Task: estimate the PET-MAD-S 1.6 (machine-learned potential) result for SbNbSe₄ (Cmmm).
Answer: energy of formation -0.38 eV per atom

Q: What does SCAN give for Pd₄Al₃Ga (R3) (remark: doubtful: it includes the strain energy of another functional's geometry)?
A: The energy of formation is -0.98 eV per atom.

Task: estimate the LAK result for Ti₃Al (trititanium aluminide) (P6₃/mmc) (remark: doubtful: it includes the strain energy of another functional's geometry).
Answer: energy of formation -0.29 eV per atom
As measured, it has a formation enthalpy of -100 kJ/mol.

Q: What does MS2 give for Ge2Sb2S5 (P-3m1) (remark: doubtful: it includes the strain energy of another functional's geometry)?
A: The energy of formation is -0.22 eV per atom.

Task: estimate the LDA result for W₂S₃Te (Imm2) (remark: doubtful: it includes the strain energy of another functional's geometry).
Answer: energy of formation -0.86 eV per atom

Q: What does r2SCAN give for PdPtPI (P3m1)?
A: The energy of formation is -0.11 eV per atom.

Q: What does LAK give for SrAlSn (P63/mmc) (remark: doubtful: it includes the strain energy of another functional's geometry)?
A: The energy of formation is -0.40 eV per atom.

Q: What does PBE+U give for CoNi11O16 (P-4m2)?
A: The energy of formation is -1.07 eV per atom.

Q: What does PBE give for filled skutterudite LaFe₄P₁₂?
A: The energy of formation is -0.64 eV per atom.

Task: estimate the MACE-MPA-0+D3(BJ) (machine-learned potential) result for KLaTi₂O₆ (P4/mmm).
Answer: energy of formation -3.29 eV per atom

Q: What does MACE-MPA-0 (machine-learned potential) give for ZrMoRu₂N₂ (P4mm)?
A: The energy of formation is 0.18 eV per atom.

Task: estimate the rev-vdW-DF2 result for Sn4STe7 (Pm).
Answer: energy of formation -0.09 eV per atom

Task: estimate the PET-MAD-S 1.6 (machine-learned potential) result for Cd₂As₃I (C2/c).
Answer: energy of formation -0.34 eV per atom

Task: estimate the SevenNet-l3i5 (machine-learned potential) result for Li₂Pd₃SeO₈ (R3̄m).
Answer: energy of formation -0.76 eV per atom

Task: estimate the PET-MAD-S 1.6 (machine-learned potential) result for Ca4PNbS8 (C2/m).
Answer: energy of formation -1.48 eV per atom

Q: What does r2SCAN+rVV10 give for wurtzite gallium monoarsenide (P6₃mc)?
A: The energy of formation is -0.42 eV per atom.
In the lab, GaAs (F-43m) shows a formation enthalpy of -71 kJ/mol (298 K, thermochemical tables).

Q: What does PBE give for Ge₂N₂O (Imm2) (remark: doubtful: it includes the strain energy of another functional's geometry)?
A: The energy of formation is -0.45 eV per atom.

Q: What does PBEsol give for Ta₂W₃MoC₆ (Cm)?
A: The energy of formation is -0.23 eV per atom.

Q: What does PBEsol give for SnWO₅ (Pmc2₁)?
A: The energy of formation is -1.85 eV per atom.

Task: estimate the PBEsol result for Sr₂ZrPbO₆ (P4/mmm) (remark: doubtful: it includes the strain energy of another functional's geometry).
Answer: energy of formation -2.51 eV per atom

Task: estimate the LDA result for Ag₂PbSbI (P3m1).
Answer: energy of formation -0.10 eV per atom

Task: estimate the MACE-MPA-0 (machine-learned potential) result for Pb2ZrRuO6 (R3m).
Answer: energy of formation -1.85 eV per atom

Q: What does PET-OMat-S+D3(BJ) (machine-learned potential) give for Lu₂S₂Se (P3̄m1)?
A: The energy of formation is -1.62 eV per atom.

Task: estimate the PBE result for a free-standing 2D crystal of WRe₂S₆.
Answer: energy of formation -0.49 eV per atom